DFT results

Q: What does DFT (PBEsol) give for SnP2S6 in R3?
A: The a is 6.004 Å and the lattice parameter c is 19.839 Å.
Experiment gives it a = 5.999, c = 19.424 Å (layered rhombohedral R3, hexagonal setting).